With HSE06, we obtain for Ag₃ZnIn₂ (P4/mmm, tetragonal) a theoretical VBM–CBM gap of 0.00 eV. Calculations on SrIn₅ (P6/mmm, hexagonal) with rev-vdW-DF2 yield a theoretical VBM–CBM gap of 0.00 eV. With DD-RSH-CAM, we obtain for Rb₂NaP (P6₃/mmc, hexagonal) (-1.5% biaxial strain in the (0001) plane) a theoretical VBM–CBM gap of 1.17 eV. Calculations on ordered Ba₀.₅Ca₀.₅Se (P6₃/mmc, hexagonal) (on the lattice of BaCaS2) with HSE06 yield a theoretical VBM–CBM gap of 2.40 eV. With HSE06, we obtain for C₂Si₃ (Cm, monoclinic) a theoretical VBM–CBM gap of 0.00 eV. With HSE06, we obtain for AlBN₂ (Cm, monoclinic) (+1.5% biaxial strain in the (001) plane) a theoretical VBM–CBM gap of 4.23 eV. Calculations on BeZnSi₂P₄ (I4̄, tetragonal) with WC yield a theoretical VBM–CBM gap of 1.16 eV. Calculations on Y2CN2O2 (P63/mmc) with revPBE0 yield a theoretical VBM–CBM gap of 6.10 eV. With DD-RSH-CAM, we obtain for LaF₂I (R3̄m, rhombohedral) a theoretical VBM–CBM gap of 6.11 eV. Calculations on Li₄Mg₂Cd₂BiSb₃ (Fmm2, orthorhombic) with r2SCAN yield a theoretical VBM–CBM gap of 1.10 eV. Calculations on EuAgSF (P4/nmm) with HSE06 (remark: doubtful) yield a theoretical VBM–CBM gap of 1.12 eV. Calculations on W₂N (Pmmn, orthorhombic) with HSEsol yield a theoretical VBM–CBM gap of 0.00 eV. In experiments on PtAl (P213), the band gap is 0 eV (a metal, no gap). With HSE06, we obtain for PtAl (P3m1, trigonal) a theoretical VBM–CBM gap of 0.00 eV. With HSE06, we obtain for Pb₅Ge₂S₅Se₂ (R3m, rhombohedral) a theoretical VBM–CBM gap of 0.81 eV. Calculations on CaWO4 (I41/a) (+1.5% biaxial strain in the (001) plane, other dimensions held) with RS-DDH yield a theoretical VBM–CBM gap of 6.75 eV. Calculations on InGaAl₃P₅ (Imm2, orthorhombic) (+1% biaxial strain in the (001) plane) with HISS yield a theoretical VBM–CBM gap of 2.58 eV.